First-principles data

HSE06 gives In4AsP3 in Pm-3m, no. 221 an E_f of 0.0 eV per atom.
r2SCAN gives HfTiCN in P2/m, no. 10 an E_f of -1.5 eV per atom.
LDA gives GaAl2BAs4 in Pm an E_f of -0.2 eV per atom.
CHGNet 0.3.0 (machine-learned potential) predicts that SnNb2O6 in C2/c, no. 15 (-3% (001) biaxial strain) has an E(ε) − E(0) of 9.665 meV/atom and a half-trace of the in-plane stress tensor (compression negative) of -3.850 GPa.
HISS gives Hf2TaMoS4Se4 in C2/m, no. 12 (remark: not the ground state) a largest single-site spin moment (m_max) of 2.223 μB.
PBEsol gives Ti2VBi in P4/mmm, no. 123 a single-crystal elastic constant C13 of 82.15 GPa, a single-crystal elastic constant C33 of 216.1 GPa, a single-crystal elastic constant C44 of 45.66 GPa, a Poisson's ratio (Voigt–Reuss–Hill average) of 0.314, a longitudinal wave velocity of the polycrystalline aggregate of 4.812 km s⁻¹ and a transverse elastic wave velocity in the polycrystal of 2.504 km s⁻¹.
r2SCAN gives YSeF in P4/nmm, no. 129 an orientationally averaged electronic relative permittivity ε_r,∞ of 6.142 and a n_∞ (orientational average) of 2.478.
rVV10 predicts that MgV2F6 in C2/m (remark: not the ground state) has a bulk modulus B_0 of 42 GPa.
r2SCAN predicts that Au3CuAg2 in C2/m has a wavenumber of the lowest-lying optical phonon at the Brillouin zone centre (negative if imaginary) of 60.98 cm⁻¹.
MACE-MPA-0 (machine-learned potential) gives Lu2Ga in I4/mmm, no. 139 a single-crystal elastic constant C44 of 47.55 GPa, a Poisson's ratio (Voigt–Reuss–Hill average) of 0.264, a longitudinal wave velocity of the polycrystalline aggregate of 3.226 km s⁻¹, a transverse elastic wave velocity in the polycrystal of 1.828 km s⁻¹ and an elastic Debye temperature θ_D of 208.6 K.
PBEsol predicts that Al5As3Sb2 in Imm2, no. 44 has a calculated bandgap energy of 0.7 eV.
PET-MAD-S 1.6 (machine-learned potential) gives LaIrAs2 in R-3m, no. 166 a bulk modulus B_0 of 100 GPa.
PET-OMat-S+D3(BJ) (machine-learned potential) predicts that alpha-CO in P213, no. 198 (1.5 GPa) has a V/N of 17 Å³/atom.
r2SCAN+rVV10 predicts that HfCoGe2 in P4/nmm, no. 129 (+4.5% (110) biaxial strain) has a density of electronic states g(E) within roughly 0.2 eV on either side of the Fermi level of 0.452 states/eV per atom, an E(ε) − E(0) of 55.54 meV/atom and a half-trace of the in-plane stress tensor (compression negative) of 11.67 GPa.
rMS-RPBEl gives BaGeAs2O8 in C2/m (-3% biaxial strain in the (001) plane, other dimensions held) a calculated bandgap energy of 3.4 eV.
PBEsol gives cuprite (Cu2O) ((111)-plane biaxial strain: +3%, cell clamped out of plane) a calculated minimum direct band gap of 0.404 eV. Measurements on unstrained Cu2O (cuprite, Pn-3m) find a band gap of 2.17 eV.